Simulation summary

In10GaPb intermetallic (C2) by PET-OMAD-S (machine-learned potential) → bulk modulus 41 GPa
rock-salt CdS (Fm-3m) by DFT-r2SCAN → bulk modulus 83 GPa [experimental value: CdS (greenockite, P63mc): bulk modulus 62.7 GPa (single crystal, 298 K, adiabatic)]
Be5Pd intermetallic (F-43m) by CHGNet 0.3.0 (machine-learned potential) → bulk modulus 114 GPa
C15 ScAl2 by PET-OMat-S (machine-learned potential) → bulk modulus 88 GPa
MgAg2SiS4 (Aem2) by MACE-MPA-0 (machine-learned potential) → bulk modulus 54 GPa
CoAl2 intermetallic (Cmcm) by DFT-PBEsol → bulk modulus 148 GPa
MgHg3S2Se2 (Amm2) by SevenNet-0 (machine-learned potential) → bulk modulus 45 GPa
NbTaSi4 (niobium tantalum silicide) (F222) by PET-OMat-S (machine-learned potential) → bulk modulus 177 GPa
CuCd2GaS4 (copper cadmium gallium sulfide) (I-42m) by DFT-r2SCAN → bulk modulus 70 GPa
cubic CsPbCl3 (Pm-3m) by RPBE → bulk modulus 19 GPa [experimental value: bulk modulus 20.5 GPa (cubic perovskite, single crystal, 323 K, adiabatic, Hill average from single-crystal elastic constants, ultrasonic pulse)]
rock-salt VC (Fm-3m) by DFT (LDA) → bulk modulus 350 GPa
MgCdZn2O4 (magnesium cadmium zinc oxide) (R3m) by SevenNet-0 (machine-learned potential) → bulk modulus 113 GPa
Zr5Mn5Si6 (zirconium manganese silicide) (P31m) by MACE-MPA-0 (machine-learned potential) → bulk modulus 101 GPa
TaVC2 (tantalum vanadium carbide) (P4/mmm) by DFT-PBEsol → bulk modulus 329 GPa
TaCu (R-3m) by MACE-MPA-0 (machine-learned potential) → bulk modulus 141 GPa
GaB4N3P2 (R3m) by PET-OMAD-S (machine-learned potential) → bulk modulus 206 GPa
TaMoSe4 (tantalum molybdenum selenide) (P-6m2) by rev-vdW-DF2 → bulk modulus 47 GPa
BaSrPb2O6 (barium strontium lead oxide) (Fm-3m), on the lattice of BaSrTi2O6 by DFT-PBEsol → bulk modulus 332 GPa
NaNiVO4 (sodium nickel vanadium oxide) (Cmcm) by PET-OMat-S (machine-learned potential) → bulk modulus 91 GPa
rutile HfO2 by DFT (LDA) → bulk modulus 245 GPa [experimental value: HfO2 (PbCl2 type, Pnma): bulk modulus 340 GPa]
rhombohedral Sb2Se3 (R-3m) by PET-MAD-S 1.6+D3(BJ) (machine-learned potential) → bulk modulus 38 GPa [experimental value: Sb2Se3 (Pnma): bulk modulus 30 GPa (powder, pressure-volume equation of state)]
face-centered cubic Ir by DFT-PBEsol → bulk modulus 391 GPa [experimental value: bulk modulus 341 GPa (fcc, 300 K, neon pressure medium, to 70 GPa, XRD compression)]
cubic YSn3 by DFT-PBEsol → bulk modulus 66 GPa
Ba3ZrTi2O9 (barium zirconium titanium oxide) (P-3m1) by DFT-r2SCAN → bulk modulus 174 GPa
B3 ZnO by DFT-PBE → bulk modulus 130 GPa [experimental value: ZnO (wurtzite, P63mc): bulk modulus 142.4 GPa]
Li6CS (P-6m2) by MACE-MPA-0 (machine-learned potential) → bulk modulus 45 GPa
Cd3Be3S5Se (P3m1) by DFT-PBEsol → bulk modulus 69 GPa
chalcopyrite MgSiN2 (I-42d) by DFT-PBEsol → bulk modulus 180 GPa [experimental value: MgSiN2 (Pna21): bulk modulus 184 GPa (powder)]
Hf2TiC2O (I4/mmm) by SevenNet-0 (machine-learned potential) → bulk modulus 232 GPa
SiGe (P3m1) by Tersoff (force field) → bulk modulus 86 GPa
HgZnS2 (mercury zinc sulfide) (P3m1) by Stillinger-Weber (force field) → bulk modulus 87 GPa
Al4Ga3P5As2 (R3m) by PET-OMAD-S (machine-learned potential) → bulk modulus 77 GPa